Calculated properties

1. zinc titanium oxide (ZnTiO3) (Pm-3m), at a pressure of 8 GPa: rigid-ion Morse (force field) volume per atom 10.7 Å³/atom
2. platinum sulfide (Pt3S4) (Fd-3m), lattice fixed to that of Ni3S4: PBEsol mean nearest-neighbour distance 2.176 Å, average first-shell bond length around the Pt site 2.227 Å
3. lithium niobium oxide (LiNbO3) (R3m): PBE static εr 23.7 [measured: LiNbO3 (R3c): static permittivity 28 (single crystal, 298 K, component along modulating field)]
4. Ag2MgGeTe4 (I-4), ε_biax = -2.4% in the (001) plane: PBEsol unit-cell parameter a 6.150 Å, unit-cell parameter c 12.86 Å, ρ_calc 5.619 g/cm³, mean nearest-neighbour distance 2.659 Å, shortest Ge–X distance (X in the first shell) 2.612 Å, distance from Ge to its farthest first-shell neighbor 2.612 Å
5. GaInTeSe (Ima2): RPBE calculated bandgap energy 0.00 eV
6. intermetallic CoNiAl2 (Fm-3m): PBE min. optical phonon freq. at Γ (imag. as negative) 197.6 1/cm
7. Cd2BaCSe (P3m1), ε_biax = +2% in the (0001) plane: r2SCAN calculated minimum vertical band gap 0.188 eV
8. Hg2NiF6 (P42/mnm): PBE+U ΔHf -1.90 eV/atom
9. indium gallium aluminum phosphide (In2GaAl2P5) (Cm): SCAN harmonic average of the effective mass of holes over crystal directions 0.278 m₀
10. K2Ge2Cl3Br3 (P-4m2): PBEsol volume per atom 29.6 Å³/atom
11. cubic ZrCaO3 (Pm-3m): PBEsol (remark: without LO-TO splitting) maximum zone-center phonon frequency (no LO-TO splitting) 609 1/cm
12. CdZnSe2 (P3m1): rev-vdW-DF2 ΔHf -0.60 eV/atom
13. BaAu2Se2 (I4/mmm): PBE (remark: doubtful) DOS within ~0.2 eV of EF 0.044 states/eV per atom
14. AlGaSbAs (Cm): PBEsol ΔHf -0.20 eV/atom
15. magnesium copper oxide (Mg3Cu2O5) (I4/mmm): PBEsol volume per atom 9.3 Å³/atom
16. Cu4Cl3Br (P3m1), +2.4% axial strain in the [1-100] direction: GFN1-xTB (tight binding) volume per atom 21.8 Å³/atom
17. GeBi2Sb2Te7 (P3m1), +1.5% biaxial strain in the (0001) plane, other dimensions held: HSE06@PBE (remark: doubtful: the step to a band edge, which was taken from another method's bands, may not hold here) calculated minimum vertical band gap 0.461 eV
18. Sn4S7Se (R3m): WC calculated minimum vertical band gap 0.831 eV
19. 2H-SnS2 (P-3m1), ε_biax = +3% in the (0001) plane: PBEsol+D3(BJ) min. optical phonon freq. at Γ (imag. as negative) 198.4 1/cm
20. gadolinium phosphide (GdP) (Fm-3m): SevenNet-0 (machine-learned potential) volume per atom 23.5 Å³/atom
21. tin silicide (SnSi11) (C222), at a pressure of 6 GPa: WC calculated bandgap energy 0.00 eV
22. titanium tantalum carbide (TiTaC2) (P4/mmm): PBE bulk modulus B0 291 GPa
23. nickel aluminum germanide (Ni9Al2Ge) (P4/mmm), ε_biax = +2.25% in the (100) plane: SevenNet-l3i5 (machine-learned potential) strain-induced change in total energy 6.494 meV per atom, ⟨σ∥⟩ (tension positive) 3.880 GPa
24. tetragonal GeO2, -1.6% axial strain in the [100] direction: PBEsol electron effective mass m* 0.22 m₀
25. lead zinc telluride (PbZnTe2) (P6_3mc): r2SCAN+rVV10 ΔHf -0.41 eV/atom
26. ZnSiN2 (R3m), ε_biax = -3% in the (10-10) plane: PET-OMAD-S (machine-learned potential) volume per atom 10.1 Å³/atom
27. α-quartz BeF2 (P3_121), ε_biax = -0.75% in the (0001) plane: HSE06@PBE calculated bandgap energy 10.74 eV
28. trigonal Se: PBE+D3(BJ) volume per atom 24.2 Å³/atom [measured: volume 27.10 Å³/atom (diffraction)]
29. Al2ZnO4 spinel, ε_biax = -3% in the (001) plane: MACE-MPA-0 (machine-learned potential) strain-induced change in total energy 15.64 meV per atom, ⟨σ∥⟩ (tension positive) -8.777 GPa
30. open-framework Si (Si24) (Cmcm), -1.5% biaxial strain in the (001) plane: spline MEAM (force field) min. optical phonon freq. at Γ (imag. as negative) 60.93 1/cm
31. bismuth vanadium selenide (BiVSe4) (P-6m2): PBE+D3(BJ) unit-cell parameter a 3.515 Å, unit-cell parameter c 12.93 Å, ρ_calc 6.913 g/cm³, mean nearest-neighbour distance 2.710 Å
32. intermetallic Tl3Mg (P6_3/mmc), +1.5% axial strain in the [11-20] direction: LDA unit-cell parameter c 5.353 Å, ρ_calc 10.50 g/cm³, mean nearest-neighbour distance 3.253 Å, shortest Mg–X distance (X in the first shell) 3.257 Å, distance from Mg to its farthest first-shell neighbor 3.351 Å, average strain perpendicular to the loading direction -0.724 %